compound  space group  system  measured  functional  remark  result
La7Ir3  P63mc  -  a = 10.238, c = 6.469 Å (hexagonal Th7Fe3 type, diffraction)  r²SCAN  -  lattice constant a 10.15 Å; lattice constant c 6.620 Å
orthorhombic Ga$_4$N$_2$PAs  Amm2  Si$_{\mathrm{As}}$ defect, sublattice concentration 1/6  -  LDA  doubtful: it includes the strain energy of another functional's geometry  substitution energy 1.12 eV
monoclinic YScAlInN$_4$  P2/m  -  -  HSE  -  volume 11.6 Å³ per atom
tetragonal RhCu$_8$ (1 1 0) surface  I4/mmm  slab thickness = 5.4 Å  -  r²SCAN  -  mean distance to the nearest neighbour 2.495 Å; distance between the film's outermost nuclei 3.537 Å; shortest distance between two atoms 2.475 Å
CuAlF6  R-3  (11-20) surface, 9.7 Å film  -  LDA+U  -  largest spin moment on one atom 1.117 μB
MgCd4S2Te3  R3m  Zn substituting for Cd (site 3 of 4), 25% Zn  -  HSEsol  -  theoretical widest gap near the Fermi level 0.703 eV; theoretical gap between filled and empty levels 0.703 eV
Ca4Pd3PtIn2  P1  -  -  GGA-PBEsol  -  density of states within about 0.4 eV of the Fermi level 0.414 states/eV per atom; shear modulus (Hill average) 27.97 GPa; Young's modulus (Hill average) 73.78 GPa; highest zone-centre vibration of the computed cell 205.7 cm⁻¹; energy of mixing from Ca2Pt2In and Ca2Pd2In in the C2/c structure -1.862 meV/atom; Poisson's ratio (Hill average) 0.319
orthorhombic CaPdAs$_2$  Cmcm  -  -  r²SCAN  -  density of states within about 0.2 eV of the Fermi level 0.332 states/eV per atom
tetragonal Ca$_3$MgAg$_2$ (1 1 0) surface  P4/mmm  slab thickness = 10.3 Å  -  GGA-PBEsol  -  density of states within about 0.2 eV of the Fermi level 0.817 states/eV per atom
tetragonal Hf$_2$ZnIn (1 1 0) surface  P4/mmm  slab thickness = 6.4 Å  -  HSE  -  theoretical band gap 0.00 eV
rhombohedral CuIrS$_2$  R-3m  -  -  r2SCAN+SOC  -  volume 18.4 Å³ per atom
monoclinic ThSe$_2$Cl$_2$  C2/m  S$_{\mathrm{Cl}}$ defect, sublattice concentration 1/12  -  r2SCAN+D3(BJ)  -  net spin moment of the cell 1 μB; largest spin moment on one atom 0.089 μB
trigonal Zr$_3$S$_2$Te$_4$  P3m1  -  -  HSE06+D3(BJ)  -  formation energy -1.31 eV per atom
monoclinic Pb$_3$SnSe$_4$ (0 1 0) surface  C2/m  slab thickness = 10.7 Å  -  LDA  -  work function 4.60 eV
hexagonal MgSn$_5$ (10-10) surface  P-62m  slab thickness = 19.7 Å  -  HSE  -  work function 4.09 eV
orthorhombic CsScTe$_2$  Cmcm  -  -  PET-OMat-S (machine-learned potential)  -  volume 36.6 Å³ per atom
TaNb2AlB8  P6/mmm  V substituting for Ta, 1 in 4  -  GGA-PBEsol  -  substitution energy -0.14 eV
hexagonal Y$_3$Ir$_2$NiAl$_3$ (10-10) surface  P-62m  slab thickness = 12.0 Å  -  HSEsol  -  density of states within about 0.2 eV of the Fermi level 0.620 states/eV per atom
chromium gallium carbide MAX phase  -  Co$_{\mathrm{Cr}}$ defect, sublattice concentration 1/16  -  GGA-PBEsol  -  lattice constant a 2.836 Å; lattice constant c 12.35 Å; mean distance from the doped site to its 3 nearest neighbours 1.932 Å; change in volume per atom 0.069 %
tetragonal YPd$_3$Au$_4$ (1 0 0) surface  I4/mmm  slab thickness = 4.1 Å  -  r²SCAN  -  work function 4.62 eV
rock-salt indium nitride  Fm-3m  Cd$_{\mathrm{In}}$ defect, sublattice concentration 1/16  -  HSE  -  substitution energy 1.95 eV
monoclinic ordered Ba$_{0.25}$Sr$_{0.75}$ZrO$_3$  Pm  neutral Vac$_{\mathrm{O}}$ defect (site 1 of 8), supercell of 40 atoms  -  GAM  -  theoretical widest gap near the Fermi level 2.962 eV; theoretical gap between filled and empty levels 0.642 eV
tetragonal ordered Hf$_{0.8}$Ti$_{0.2}$N (1 0 0) surface  I4/m  slab thickness = 7.0 Å  -  HSE  doubtful: it includes the strain energy of another functional's geometry  surface energy 2.09 J/m²
tetragonal Ca$_5$Pd$_4$Ag (1 0 1) surface  P4/mmm  slab thickness = 6.9 Å  -  r²SCAN  -  mean distance to the nearest neighbour 2.841 Å; distance between the film's outermost nuclei 6.432 Å; shortest distance between two atoms 2.763 Å